Q: What does DFT-PBE give for a Zr₃Ga₂(100) slab (space group No. 127) (3.6 Å thick layer)?
A: The DOS near EF (about ±0.2 eV) is 1.524 states/eV per atom.

Q: What does RPBE give for the (110) surface of RuNiSi2 (space group P4/mmm) (8.2 Å film)?
A: The DOS near EF (about ±0.2 eV) is 0.554 states/eV per atom.

Task: estimate the DFT-PBE result for a MoGeSi(100) slab (space group No. 107) (4.9 Å thick layer).
Answer: DOS near EF (about ±0.2 eV) 0.559 states/eV per atom

Q: What does DFT (LDA) give for a NiCuAl(100) slab (space group No. 107) (7.3 Å thick layer) (remark: doubtful)?
A: The DOS near EF (about ±0.2 eV) is 0.585 states/eV per atom.

Q: What does PBE+D3(BJ) give for a sheet of Bi3Se4 (space group R-3m) (2 layers)?
A: The DOS near EF (about ±0.2 eV) is 0.365 states/eV per atom.

Task: estimate the DFT-PBE result for a gamma-TiCu(101) slab (11.1 Å thick layer).
Answer: DOS near EF (about ±0.2 eV) 0.900 states/eV per atom

Task: estimate the vdW-DF2 result for a TiTa₂(0001) slab (space group No. 164) (11.3 Å thick layer).
Answer: DOS near EF (about ±0.2 eV) 1.541 states/eV per atom

Q: What does DFT-PBE give for face-centered cubic nickel?
A: The DOS near EF (about ±0.2 eV) is 1.546 states/eV per atom, the average vF is 3.040 10⁵ m/s, the spin polarization near EF is -78.90 % and the largest local spin magnetic moment μ_spin is 0.636 μB.
As measured, it has an ordered moment of 0.6 μB (for Ni, reduced to saturation at 0 K).

Q: What does DFT-r2SCAN give for a Ga₃Ge₂(10-11) slab (space group No. 166) (7.9 Å thick layer)?
A: The DOS near EF (about ±0.2 eV) is 0.383 states/eV per atom.

Q: What does WC give for ordered Ge₀.₅SiSn₀.₅C (space group No. 119)?
A: The DOS near EF (about ±0.2 eV) is 0.129 states/eV per atom.

Q: What does DFT (LDA) give for a hexagonal close-packed titanium(0001) slab (13.9 Å thick layer)?
A: The DOS near EF (about ±0.2 eV) is 1.536 states/eV per atom.

Q: What does DFT-PBE give for a Ti₂CN(10-10) slab (space group No. 166) (5.2 Å thick layer)?
A: The DOS near EF (about ±0.2 eV) is 0.641 states/eV per atom.

Task: estimate the DFT-r2SCAN result for WMoN (space group No. 160).
Answer: DOS near EF (about ±0.2 eV) 0.508 states/eV per atom and average vF 4.131 10⁵ m/s

Q: What does DFT-PBEsol give for a thin film exposing the (100) face of AgCuIn₄ (roughly 10 angstroms thick) (remark: doubtful)?
A: The DOS near EF (about ±0.2 eV) is 0.492 states/eV per atom.

Q: What does PBE+D3(BJ) give for a bismuth-I(11-20) slab (13.6 Å thick layer)?
A: The DOS near EF (about ±0.2 eV) is 0.288 states/eV per atom.

Q: What does DFT-PBE give for a TaSiC₂(11-20) slab (space group No. 186) (6.4 Å thick layer)?
A: The DOS near EF (about ±0.2 eV) is 0.248 states/eV per atom.

Task: estimate the PBE+D3(BJ) result for CdI2-type titanium ditelluride.
Answer: DOS near EF (about ±0.2 eV) 0.470 states/eV per atom and average vF 4.610 10⁵ m/s

Task: estimate the DFT-PBEsol result for a Mn₃Sn(0001) slab (space group No. 194) (6.4 Å thick layer).
Answer: DOS near EF (about ±0.2 eV) 1.319 states/eV per atom, spin polarization near EF -2.15 % and largest local spin magnetic moment μ_spin 2.267 μB

Q: What does RPBE give for ZrCuSi₂ (space group No. 129)?
A: The DOS near EF (about ±0.2 eV) is 0.402 states/eV per atom.

Task: estimate the PBE+D3(BJ) result for a two-dimensional (2D) nanosheet of TaWSe₄ (space group No. 59) (layer count 2).
Answer: DOS near EF (about ±0.2 eV) 0.537 states/eV per atom

Task: estimate the LDA (VWN) result for a Heusler Co₂ZnGe(110) slab (8.0 Å thick layer).
Answer: DOS near EF (about ±0.2 eV) 0.822 states/eV per atom

Q: What does DFT-r2SCAN give for a face-centered cubic copper(111) slab (12.6 Å thick layer)?
A: The DOS near EF (about ±0.2 eV) is 0.304 states/eV per atom.

Q: What does WC give for a zirconium nitride(10-10) slab (space group No. 194) (8.3 Å thick layer)?
A: The DOS near EF (about ±0.2 eV) is 0.364 states/eV per atom.

Q: What does DFT-PBEsol give for a titanium monosilicide(100) slab (space group No. 65) (10.9 Å thick layer) (remark: doubtful)?
A: The DOS near EF (about ±0.2 eV) is 0.647 states/eV per atom.

Q: What does PBE+D3(BJ) give for a two-dimensional (2D) nanosheet of PtSTe (space group No. 186) (layer count 3)?
A: The DOS near EF (about ±0.2 eV) is 0.599 states/eV per atom.

Q: What does DFT (LDA) give for a lutetium(0001) slab (space group No. 194) (8.0 Å thick layer)?
A: The DOS near EF (about ±0.2 eV) is 2.010 states/eV per atom.

Q: What does PBEsol+D3(BJ) give for ordered In₀.₅Ga₀.₅Sb (space group No. 8)?
A: The DOS near EF (about ±0.2 eV) is 0.393 states/eV per atom.

Task: estimate the DFT (LDA) result for InAl2N2As (space group P3m1).
Answer: DOS near EF (about ±0.2 eV) 0.139 states/eV per atom

Q: What does DFT-PBE give for the (010) surface of WMoGeSi3 (space group Amm2) (6.9 Å film) (remark: doubtful)?
A: The DOS near EF (about ±0.2 eV) is 0.676 states/eV per atom.

Q: What does DFT-PBE give for the (100) surface of LaSi (space group Cmcm) (4.6 Å film) (remark: doubtful)?
A: The DOS near EF (about ±0.2 eV) is 0.607 states/eV per atom.

Q: What does LDA (VWN) give for a thin film exposing the (111) face of LiZn (~11 Å thick, outermost Li replaced by Cu)?
A: The DOS near EF (about ±0.2 eV) is 0.382 states/eV per atom.

Q: What does DFT (LDA) give for TaWO₄ (space group No. 65)?
A: The DOS near EF (about ±0.2 eV) is 0.443 states/eV per atom.